2H-GaSb, at 0.5 GPa by MACE-MPA-0 (machine-learned potential) (remark: without LO-TO splitting) → top zone-centre optical mode 206 cm⁻¹ [measured: GaSb (F-43m): highest zone-centre phonon 226 cm⁻¹ (by Raman scattering, on a bulk sample)]
InO₄V (No. 141) by PBEsol (remark: without LO-TO splitting) → top zone-centre optical mode 908 cm⁻¹ [measured: InO4V (Cmcm): highest zone-centre phonon 918 cm⁻¹ (Raman)]
cotunnite-type O₂Zr (No. 62) by r²SCAN (remark: without LO-TO splitting) → top zone-centre optical mode 691 cm⁻¹ [measured: O2Zr (monoclinic, P21/c): highest zone-centre phonon 753 cm⁻¹ (powder, Raman spectroscopy)]
ordered Si₀.₅Ge₀.₅ (No. 25), +1.5% biaxial strain in the (001) plane by LDA (remark: without LO-TO splitting) → top zone-centre optical mode 467 cm⁻¹ [measured: Si0.5Ge0.5 (diamond-type random alloy, Fd-3m): highest zone-centre phonon 490 cm⁻¹ (film, 300 K, Raman scattering)]